First-principles data

vdW-DF-cx gives GeSb2Te4 [R3m, #160] a computed least direct gap of 0.21 eV.
HSE gives zircon GeO4Th a computed least direct gap of 5.99 eV.
HSE predicts that α-GeSe [Pnma, #62] has a computed least direct gap of 1.42 eV. Experiment gives it a smallest direct gap of 1.21 eV (orthorhombic layered, 300 K, photoreflectance).
HSE gives F2N2O4Xe [P-1, #2] a computed least direct gap of 4.02 eV.
HSE predicts that CuCd2GaSe2S2 [Cm] has a computed least direct gap of 1.09 eV.
HSE gives B5Lu3O12 [Pmna, #53] a computed least direct gap of 7.24 eV.
HSE gives EuGd2S4 [I-42d, #122] a computed least direct gap of 1.63 eV.
HSE gives BaO4Tm2 [Cmcm, #63] (remark: 4f levels left out) a computed least direct gap of 4.46 eV.
HSE predicts that trirutile MgO6Sb2 has a computed least direct gap of 3.20 eV. As measured, it has an optical gap of 4.3 eV (powder, optical).
r²SCANh predicts that SnWO4 [Pnna] has a computed least direct gap of 2.21 eV, a computed band gap with spin-orbit coupling of 2.10 eV, a density of 7.40 g/cm³ and an energy above competing phases of 7 meV/atom. Experimentally, it has a band gap of 1.7 eV (α (orthorhombic), indirect, approximate). Experimentally, SnWO4 (β, cubic, P213) has a band gap of 2.6 eV.
HSE predicts that As2Ga4O9 [Pbam, #55] has a computed least direct gap of 4.90 eV and a computed band gap with spin-orbit coupling of 4.89 eV.
HSE predicts that SrP2 [P21/c] has a computed least direct gap of 1.64 eV. In the lab, SrP2 (P21/c) shows a smallest direct gap of 1.5 eV (UV-vis spectroscopy).
HSE predicts that Ba2O5Te [Pnma, #62] has a computed least direct gap of 3.74 eV.
HSE gives BaO3Zn2 [Cmc2_1, #36] a computed least direct gap of 3.55 eV and a computed band gap with spin-orbit coupling of 3.54 eV.
HSE gives thortveitite-type Ca2As2O7 [C2/m] a computed least direct gap of 5.75 eV.
HSE gives orthorhombic GeS a computed least direct gap of 1.76 eV. Experiment gives GeS (Pnma) a smallest direct gap of 1.59 eV (single crystal, 295 K, photoreflectance).